Calculated properties

Crystal  Symmetry  Case  experiment  Method  Remark  Result
Ni5PtMn6  P2/m  biaxially strained by -1.2% in the (010) plane  -  PBE  -  net magnetization 2.20 Bohr magnetons per atom
Nb2PbBaO6  Fm-3m  -  -  vdW-DF-cx  -  formation enthalpy -2.71 eV/atom
Cd5ZnTe6  P3m1  +0.75% biaxial strain in the (11-20) plane  -  LDA  -  a 4.496 angstrom; c-axis length 22.34 angstrom; ρ 5.958 g/cm³; average nearest-neighbor distance ⟨dNN⟩ 2.741 angstrom; shortest center-to-vertex distance in the Zn coordination polyhedron 2.625 angstrom; distance from Zn to its farthest first-shell neighbor 2.707 angstrom
MnNb  R-3m  -  -  PBE  -  density of electronic states g(E) within roughly 0.2 eV on either side of the Fermi level 0.998 states/eV per atom; mean carrier speed at the Fermi energy 4.450 10⁵ m/s
Nb2Se5  P2/m  at 2 GPa  -  CHGNet 0.3.0 (machine-learned potential)  -  volume per atom 26.8 Å^3/atom
Cd2As2O7 (cadmium pyroarsenate)  C2/m  lattice parameters set to Mg2As2O7 values  -  PBEsol  -  average nearest-neighbor distance ⟨dNN⟩ 1.750 angstrom; Cd-site bond length averaged over the 6 nearest neighbours 2.174 angstrom
GaB7N4As4  Pmm2  lattice parameters set to GaB7N4P4 values  -  rev-vdW-DF2  -  density of electronic states g(E) within roughly 0.4 eV on either side of the Fermi level 0.035 states/eV per atom
VNbO5  Cm  biaxially strained by -1.2% in the (001) plane  -  PBEsol  -  volume per atom 12.8 Å^3/atom
CrNaSe2  R-3m  biaxially strained by +2% in the (0001) plane  unstrained CrNaSe2 (R-3m): saturation moment per atom 0.75 μB (single crystal, in a saturating field, 2 K, SQUID magnetometry)  LDA  -  net magnetization 0.75 Bohr magnetons per atom
Ga5CoTi  P4/mmm  under an applied pressure of 6 GPa  -  PBEsol  -  calculated band gap 0.00 eV
SnRbCsBr2Cl4  I-4m2  strained +4.5% in shear between [100] and [001]  -  PBE  doubtful: the differences between the cells may be largely numerical noise or rounding  direction-averaged hole mass mh (harmonic mean) 1.583 mₑ
Mn3ZnO7  R-3  biaxially strained by +2% in the (0001) plane, cell otherwise fixed  -  PBEsol  doubtful  CBM effective mass 4.94 mₑ
TiHfZrSr3O9  Amm2  biaxially strained by +1.5% in the (100) plane  -  r2SCAN  -  direction-averaged hole mass mh (harmonic mean) 1.461 mₑ; strain energy 6.191 meV per atom; mean in-plane normal stress in the tension-positive convention 4.998 GPa
BaSrHf2O6  Cmmm  -  -  r2SCAN  -  formation enthalpy -3.63 eV/atom
GaAuSe2  P3m1  lattice parameters set to AuScSe2 values  -  r2SCAN  doubtful  mean carrier speed at the Fermi energy 3.857 10⁵ m/s
NbTaLi2O6  C2  -  -  PBE  doubtful: it includes the strain energy of another functional's geometry  ΔE vs. C2/m order 0.681 meV per atom
GaAgCaSb2  P3m1  biaxially strained by +1% in the (10-10) plane  -  SCAN  -  density of electronic states g(E) within roughly 0.2 eV on either side of the Fermi level 0.270 states/eV per atom
Mo2WSi6  C222  biaxially strained by +1% in the (010) plane  -  rSCAN  -  strain energy 4.190 meV per atom; mean in-plane normal stress in the tension-positive convention 5.048 GPa
In  I41/amd  -  -  PBEsol  -  density of electronic states g(E) within roughly 0.2 eV on either side of the Fermi level 0.543 states/eV per atom
Co3GeSi2  Cmmm  biaxially strained by +2% in the (010) plane, cell otherwise fixed  -  vdW-DF  -  density of electronic states g(E) within roughly 0.2 eV on either side of the Fermi level 0.849 states/eV per atom; spin polarization near the Fermi level -53.45 %; largest single-site spin moment (m_max) 0.613 μB
RuSnPb2O6  P4/mmm  -  -  SevenNet-l3i5 (machine-learned potential)  -  volume per atom 13.4 Å^3/atom
CrSBr  Pmmn  at 4 GPa  CrSBr (Pmmn) at ambient pressure: density 4.099 g/cm³ (single crystal, 294 K, X-ray density, single-crystal X-ray diffraction); CrSBr (orthorhombic FeOCl-type, Pmmn): a = 3.507, b = 4.748, c = 7.934 Å (160 K, Pmnm setting, neutron powder diffraction, on the paper's own axes)  rev-vdW-DF2  -  a 3.478 angstrom; lattice constant b 4.672 angstrom; c-axis length 7.297 angstrom; ρ 4.591 g/cm³; average nearest-neighbor distance ⟨dNN⟩ 2.398 angstrom; shortest center-to-vertex distance in the Cr coordination polyhedron 2.362 angstrom
Al2GaIn2P5  Cm  biaxially strained by -1% in the (001) plane  -  GFN1-xTB (tight binding)  -  strain energy 1.614 meV per atom; mean in-plane normal stress in the tension-positive convention -1.135 GPa
Co2CaAs2  I4/mmm  -  -  LDA  doubtful: it includes the strain energy of another functional's geometry  formation enthalpy -0.67 eV/atom
HgZnS2  P3m1  +3% uniaxial strain along [11-20]  -  SevenNet-l3i5 (machine-learned potential)  without LO-TO splitting  top zone-centre optical mode 306 cm^-1
CrCl3 (chromium(III) chloride)  -  freestanding sheet, under an in-plane biaxial strain of +1%  -  PBEsol  -  lowest zone-center optical phonon frequency (negative if imaginary) 105.0 cm^-1
ReMoTe4  P-6m2  -  -  PBE  -  density of electronic states g(E) within roughly 0.2 eV on either side of the Fermi level 0.632 states/eV per atom
ordered Hf0.25Zr0.75N  C2/m  -  -  SevenNet-0 (machine-learned potential)  -  lowest zone-center optical phonon frequency (negative if imaginary) 105.3 cm^-1
ordered SnSe0.5Te0.5  Amm2  biaxially strained by -3% in the (001) plane  -  rev-vdW-DF2  -  volume per atom 27.9 Å^3/atom
InGa3S4  P3m1  -  -  LDA  -  CBM effective mass 0.16 mₑ
Ge2CO2  I-4m2  biaxially strained by -0.8% in the (001) plane  -  PBE+D3(BJ)  without LO-TO splitting  top zone-centre optical mode 787 cm^-1
ZnPbSSe  P3m1  -  -  PBE+U  -  volume per atom 28.1 Å^3/atom